compound & space group & system & functional & remark & result & experiment \\
\hline
orthorhombic WMoTe₄ & Pmma & - & PET-OMat-S (machine-learned potential) & doubtful: it includes the strain energy of another functional's geometry & enthalpy of formation -0.17 eV/atom & - \\
monoclinic PdNiGeSi & P2₁/m & - & DFT-PBEsol & - & unit cell dimension a 5.463 Å; b 3.445 Å; lattice parameter c 5.910 Å; mass density 7.937 g cm⁻³; mean nearest-neighbor separation 2.341 Å; conventional unit cell angle β 90.33 deg & - \\
cubic Zr₃N₄ & I4̄3d & - & DFT (r2SCAN) & - & bulk elastic modulus 127 GPa & Zr3N4 (cubic (c-Zr3N4), I-43d): bulk modulus = 219 GPa \\
ScAl2In3N6 & P2/m & - & DFT (r2SCAN) & - & harmonic mean of the directional hole effective masses 0.518 m_e & - \\
orthorhombic Mg₄CdO₅ & Immm & - & PBE+D3 & doubtful: it includes the strain energy of another functional's geometry & enthalpy of formation -2.44 eV/atom & - \\
orthorhombic V₂O₅ & Pmmn & - & MACE-MPA-0 (machine-learned potential) & doubtful: it relaxed to a cell whose proportions differ from the given one's by over 8% & mean atomic volume 14.3 Å3/atom & volume = 12.65 Å³/atom (diffraction) \\
tetragonal Cs₂ClBr & P4/mmm & neutral chlorine vacancy defect (Vac_{Cl}), under +1.2% of biaxial strain in the (001) plane, 32-atom cell & DFT-PBEsol & - & net spin magnetisation per cell 1 μB; maximum local spin moment 0.017 μB & - \\
Ta2NbC3 & P-3m1 & - & PET-OMat-S (machine-learned potential) & - & G_VRH 174.1 GPa; Young's modulus (Voigt–Reuss–Hill average) 438.5 GPa; C11 523.8 GPa; C12 176.1 GPa; C13 212.8 GPa; C33 487.4 GPa & - \\
trigonal Sc₂AlN₃(101̄0) surface & P3̄m1 & 8.1 Å film & DFT-PBE & - & conduction band minimum below the vacuum level 3.13 eV & - \\
hexagonal WMoS₂Te₂ & P6̄m2 & neutral tungsten vacancy defect (Vac_{W}), 24-atom cell & hybrid DFT (HSE06) & doubtful: the moment doesn't fit the electron count, so bands are partly filled on this k-mesh & computed electronic gap between occupied and empty levels 0.000 eV; net spin magnetisation per cell 1 μB; maximum local spin moment 0.077 μB & - \\
trigonal Sc₂GaN₃(101̄0) surface & P3̄m1 & 8.1 Å film & DFT-PBE & - & computed Eg^dir 0.936 eV & - \\
CrB-type CaSi & - & - & DFT-PBE & - & mean atomic volume 23.8 Å3/atom & volume = 24.22 Å³/atom (diffraction) \\
tetragonal ZrSi₄GeN₈ & I4̄ & neutral germanium antisite on the silicon site (Ge_{Si}), 28-atom cell, from the pure elements & DFT-PBEsol & doubtful: it includes the strain energy of another functional's geometry & ΔEf 2.58 eV & - \\
monoclinic In₄Al₂P₃As₃ & Cm & - & DFT (r2SCAN) & - & harmonic mean of the directional hole effective masses 0.192 m_e & - \\
stishovite (SiO₂) & - & (100)-oriented surface, 10.5 Å film & SevenNet-0 (machine-learned potential) & - & surface energy 1.06 J/m^2 & SiO2 (amorphous): mean surface energy = 0.27 J/m² (surface enthalpy) \\
LaSc3N4 & Cmmm & neutral La vacancy, 32-atom cell, from the pure elements & RPBE & doubtful: it includes the strain energy of another functional's geometry & ΔEf 5.79 eV & - \\